We ran optPBE-vdW on CuCrO2 [Cmcm] (+1.5% uniaxial strain along [100]) and found that its mean atomic volume is 11 Å^3/atom. In experiments on unstrained CuCrO2 (R-3m), the volume is 10.91 Å³/atom (diffraction).